Computed values

Within PBEsol, CsCl-type CoFe (external pressure of 10 GPa) is found to have a volume of 10.7 Å³ per atom. Measurements on CoFe (Pm-3m) at ambient pressure find a volume of 11.66 Å³/atom (diffraction). Within r²SCAN, ordered ThNBr₀.₅Cl₀.₅ (P2₁/m, #11) (under biaxial strain of +1.5% in the (001) plane) is found to have a volume of 21.0 Å³ per atom. Within LDA, ordered Ga₀.₈Al₀.₂P₀.₂Sb₀.₈ (Cm, #8) is found to have a volume of 26.3 Å³ per atom. Within LDA, ordered Sn₀.₅Si₀.₅C (P3m1, #156) is found to have a volume of 12.6 Å³ per atom. the bismuth aluminum oxide Bi₂Al₄O₉ (Pbam, #55) (under biaxial strain of +2% in the (001) plane) was studied in PBEsol, where its volume equals 12.3 Å³ per atom. Measurements on unstrained Bi2Al4O9 (Pbam) find a volume of 11.91 Å³/atom (diffraction). Si2GeSn (P-6m2) (+1.2% biaxial strain in the (0001) plane) was studied in LDA, where its volume equals 23.8 Å³ per atom. ordered PbZr₀.₅Ti₀.₅O₃ (P4/mmm, #123) was studied in PBE, where its volume equals 13.6 Å³ per atom. Within MACE-MPA-0 (machine-learned potential), Na₄GeO₃ (Cc, #9) is found to have a volume of 16.0 Å³ per atom. Within PET-OMat-S (machine-learned potential), the Ti-W-Al compound Ti₃W₂Al₁₁ (P4mm, #99) (-2.4% strain applied along the [110] axis) is found to have a volume of 15.3 Å³ per atom. Within LDA, B2 ruthenium monoaluminide is found to have a volume of 12.9 Å³ per atom. In the lab, RuAl (Pm-3m) shows a volume of 13.39 Å³/atom (diffraction). the titanium tantalum molybdenum silicide Ti₂TaMoSi₄ (Pmm2, #25) was studied in PET-OMAD-S (machine-learned potential), where its volume equals 14.7 Å³ per atom. Within PBEsol, MgCdSc4Se8 (F-43m) is found to have a volume of 24.6 Å³ per atom. chalcopyrite lithium aluminum ditelluride was studied in PBE, where its volume equals 30.7 Å³ per atom. ordered CdSe₀.₅Te₀.₅ (R3m, #160) was studied in r²SCAN, where its volume equals 32.0 Å³ per atom. Within PBEsol, Ti₃Co₃Ge₂Si (P-6, #174) is found to have a volume of 13.0 Å³ per atom. ordered BaHf₀.₅Zr₀.₅N₂ (P4mm, #99) was studied in MACE-MPA-0 (machine-learned potential), where its volume equals 18.6 Å³ per atom.